Calculations on Ni4FeRu3 (space group R-3m) (7.5 GPa) with DFT-PBE yield a unit-cell edge length a of 5.125 angstrom, a lattice parameter c of 12.53 angstrom, a theoretical density of 10.38 g/cm^3, a ⟨dNN⟩ of 2.558 angstrom, a distance from ruthenium to the closest atom in its first coordination shell of 2.558 angstrom and a longest Ru bond length in the first coordination shell of 2.562 angstrom. With DFT-PBEsol, we obtain for MnRhNiSn (space group F-43m) ((111) biaxial strain, ε = +2%) an average volume per atom of 14.6 Å³ per atom. Calculations on HfSnSi2O8 (space group Immm) with DFT-PBEsol yield a hole effective mass (harmonic mean over directions) of 1.543 m0. Calculations on orthorhombic tridymite (SiO2) (space group C2221) (uniaxial strain ∥ [010]: -1%) with DFT-PBE yield a total energy per atom referenced to zero strain of 0.346 meV atom⁻¹ and a uniaxial stress (+ tensile, − compressive) of -0.697 GPa. With DFT-PBE, we obtain for B2 TiRh (remark: doubtful: the cell is unstable against strain in DFT) an elastic modulus C11 of 148.7 GPa, an elastic modulus C12 of 207.0 GPa and an elastic modulus C44 of 60.11 GPa. Calculations on TiCo (space group Pm-3m) with PET-OMat-S (machine-learned potential) yield a maximum phonon frequency at Γ (simulation cell) of 263.7 1/cm. With RPBE, we obtain for a sheet of HfSnS2Se2 (-1% uniaxial strain in its plane, at right angles to a shortest lattice vector) (remark: doubtful) a vacuum work function of 5.98 eV. With DFT-PBE, we obtain for NbAlN2 (space group P3m1) (lattice parameters set to WAlN2 values) a ⟨dNN⟩ of 1.912 angstrom and an avg. NN distance at the Nb site (4 neighbors) of 2.091 angstrom. When S (Fddd) is measured, the band gap is 2.6 eV (300 K). Calculations on S (space group P3121) with PBE+SOC yield a calculated bandgap of 2.47 eV. With DFT-PBE, we obtain for In4BSb5 (space group R3m) an average volume per atom of 32.9 Å³ per atom. Calculations on AuTlSe2 (space group I-4m2) with DFT-r2SCAN yield an average volume per atom of 25.9 Å³ per atom. With DFT-PBE, we obtain for α-quartz-type GaAsO4 ((0001) biaxial strain, ε = -1%) an out-of-plane strain normal to (0001) of 0.522 %. Calculations on ZrWSSe3 (space group P3m1) (lattice parameters set to MoWSSe3 values) with DFT (LDA) yield a DOS within ~0.2 eV of EF of 0.400 states/eV per atom. Calculations on GaInP2 (space group P3m1) with DFT (LDA) yield an average volume per atom of 22.1 Å³ per atom. In experiments on SiC (F-43m), the volume is 10.35 Å³/atom (diffraction). With DFT (LDA), we obtain for 3C-SiC (space group F-43m) an average volume per atom of 10.1 Å³ per atom. With DFT-PBEsol, we obtain for HfTiO4 (space group P21/m) (+2.4% uniaxial strain along [010]) a total energy per atom referenced to zero strain of 3.255 meV atom⁻¹ and a uniaxial stress (+ tensile, − compressive) of 4.319 GPa. Calculations on HfPtS2Te2 (space group Pm) ((001) biaxial strain, ε = -2%) with r2SCAN+rVV10 yield a DOS within ~0.2 eV of EF of 0.192 states/eV per atom. Calculations on InGaO2 (space group P63/mmc) with rev-vdW-DF2 yield a calculated bandgap of 0.00 eV. Experiment gives TiO2 (P42/mnm) a volume of 10.38 Å³/atom (diffraction). Calculations on rutile TiO2 (space group P42/mnm) with SevenNet-0 (machine-learned potential) yield an average volume per atom of 10.7 Å³ per atom. Calculations on Zr3NbN4 (space group Pm-3m) with DFT-PBE yield a DOS within ~0.2 eV of EF of 0.385 states/eV per atom. With rSCAN, we obtain for a nanosheet of NbO2 a calculated bandgap of 0.00 eV. Calculations on Ga2Al3As5 (space group R3m) ((10-10) biaxial strain, ε = -3%) with DFT-PBE yield an average volume per atom of 22.7 Å³ per atom. With RPBE, we obtain for CsRbCd2F6 (space group Fm-3m) (uniaxial strain ∥ [111]: -1%) a CBM effective mass of 0.43 m0. With DFT-PBEsol, we obtain for GaAl4Sb5 (space group Imm2) (uniaxial ε_[010] = +2%, ε⊥ = 0) a hole effective mass (harmonic mean over directions) of 0.134 m0, a total energy per atom referenced to zero strain of 3.394 meV atom⁻¹ and a uniaxial stress (+ tensile, − compressive) of 1.861 GPa.